B₂NAs in P4̄m2 (uniaxial strain ε = -1.6% along [001]) was studied in DFT (r2SCAN), where its cell volume per atom equals 9.5 Å³ per atom. GeIBr in C2/m was studied in DFT (LDA), where its cell volume per atom equals 30.5 Å³ per atom. Within DFT (LDA), YScZnNi in F4̄3m is found to have a cell volume per atom of 17.6 Å³ per atom. rock-salt InP was studied in HSE12s, where its cell volume per atom equals 20.5 Å³ per atom. In experiments on InP (F-43m), the volume is 25.03 Å³/atom (diffraction).